Simulation summary

L12 MnPd<sub>3</sub> by GGA-PBE => V/N 15.1 Å3/atom; vs expt.: MnPd3 (I4/mmm): volume = 14.83 Å³/atom (diffraction)
Fe2MnAlO6 (P4/mmm), at 8 GPa by HSE => net magnetic moment μ 1.20 μ_B/atom
tetragonal BaTiO<sub>3</sub> (#99), -2% uniaxial strain along [001] by GGA-PBEsol => theoretical smallest valence-to-conduction band gap at the same k-point 2.011 eV; vs expt.: unstrained BaTiO3 (tetragonal, P4mm): smallest direct gap = 3.05 eV (single crystal, 298 K, from k^2 extrapolation, optical absorption edge)
Ga3NP2 (P3m1) by HSE => theoretical band gap E<sub>g</sub> 0.00 eV
wurtzite CdS (#186) by PBE+D3 => V/N 25.2 Å3/atom; vs expt.: volume = 25.12 Å³/atom (diffraction)
HgZn<sub>3</sub>S<sub>4</sub> (#156) by PBE0@PBE => theoretical band gap E<sub>g</sub> 2.59 eV
HfNbN<sub>2</sub> (#187), +1% biaxial strain in the (0001) plane by PET-OMat-S (machine-learned potential) => V/N 11.4 Å3/atom
NiCoSi<sub>4</sub> (#166), at 16 GPa by LAK => theoretical band gap E<sub>g</sub> 0.00 eV